DFT results

| formula | space group | observed | functional | remark | result |
|---|---|---|---|---|---|
| Li2FeSiO4 (lithium iron orthosilicate) | P-42c | - | r2SCAN+U | - | calculated density 3.33 g/cm3; signed distance to the hull of all other phases (positive above) 103 meV per atom |
| Al1 Be2 Cr1 O5 | Cc | - | PBE | - | mean atomic volume 8.6 Å³ per atom |
| Ba2IF3 | P-3m1 | - | r2SCAN+rVV10 | - | magnetic moment 0.00 μ_B/atom |
| Cu1 I1 O6 Zr1 | P312 | - | HSE06+D3 | - | enthalpy of formation -1.11 eV atom⁻¹ |
| Ba4LaSbTe4 | R3m | - | r2SCAN+rVV10 | - | magnetic moment 0.00 μ_B/atom |
| Na1 O6 Os1 Rb2 | Cc | - | r2SCAN | - | enthalpy of formation -1.43 eV atom⁻¹ |
| Co2 Fe1 Ni1 Se4 | I-4 | - | r2SCAN | - | enthalpy of formation -0.28 eV atom⁻¹ |
| Na2Cd2O3 | I41md | - | r2SCAN+U | - | calculated density 4.94 g/cm3; signed distance to the hull of all other phases (positive above) -6 meV per atom |
| Pt2Te3 | R-3m | volume = 23.54 Å³/atom (diffraction) | optB86b-vdW | - | mean atomic volume 24.1 Å³ per atom |
| FeVO3(OH) | Cc | - | a study of an altermagnet's splitting in HSE06 (with r2SCAN's k-mesh correction) | from a coarse k-mesh | HSE06-calculated average altermagnetic (AM) splitting of opposite-spin bands 0.073 eV |
| Be2 C2 U1 | P-3m1 | - | r2SCAN | - | enthalpy of formation -0.19 eV atom⁻¹ |
| Cl1 Co1 O3 Sr2 | P4/nmm | - | r2SCAN | - | calculated density 4.82 g/cm3; signed distance to the hull of all other phases (positive above) 7 meV per atom; cohesive energy Ec 5.01 eV atom⁻¹ |
| Cr1 Cs2 F4 | P4/mmm | - | r2SCAN+U | - | magnetic moment 0.00 μ_B/atom |
| chalcopyrite-type ZGP | - | density = 4.04 g/cm³ (chalcopyrite, 298 K) | r2SCAN | - | calculated density 4.17 g/cm3; signed distance to the hull of all other phases (positive above) -40 meV per atom; cohesive energy Ec 3.32 eV atom⁻¹ |
| ThSiTe | I4/mmm | - | PBE | - | mean atomic volume 26.7 Å³ per atom |
| Sr2CrO4 | I4/mmm | - | r2SCAN+U | - | calculated density 5.31 g/cm3; signed distance to the hull of all other phases (positive above) -16 meV per atom |
| O6 Pb2 Tc1 V1 | C2/m | - | r2SCAN+U | - | maximum local moment m_max 1.46 μB; volume magnetization μ0M 0.00 T; energy gain of the FM state over the most stable alternative spin configuration -123 meV per magnetic atom |
| Cd3 O5 Rb1 Rh1 | P2/m | - | HSE06 | - | computed electronic band gap 1.22 eV |
| Zr3V5N4 | Pmm2 | - | PBE | - | mean atomic volume 12.3 Å³ per atom |
| Ni4 O5 Pd1 | I4/m | - | r2SCAN+U | - | magnetic moment 0.00 μ_B/atom |
| Li2 O6 Ti3 | C2/m | - | r2SCAN | - | computed electronic band gap 0.00 eV |
| NaCoO2 | Pna21 | - | r2SCAN | - | maximum local moment m_max 2.58 μB; volume magnetization μ0M 0.00 T; energy gain of the FM state over the most stable alternative spin configuration -213 meV per magnetic atom |
| Pr2O3 (praseodymium sesquioxide) | P6_3/mmc | Pr2O3 (hexagonal, P-3m1): density = 7.07 g/cm³ (printed as relative density) | r2SCAN | - | calculated density 6.70 g/cm3 |
| Cs2 O7 Pb1 Ta2 | R-3m | - | r2SCAN | - | mean atomic volume 25.2 Å³ per atom |